Calculated properties

[GGA-PBEsol] SnGe2N4 (R3m): B0 = 205 GPa
[GGA-PBEsol] L12 TiAl3: B0 = 112 GPa [measured: TiAl3 (I4/mmm): bulk modulus 97 GPa (ultrasonic pulse echo)]
[SevenNet-0 (machine-learned potential)] Fe5Co4Pt (P4/mmm) (remark: doubtful: it relaxed to a cell whose proportions differ from the given one's by over 8%): B0 = 97 GPa
[r²SCAN] ThInTe (P4/nmm): B0 = 71 GPa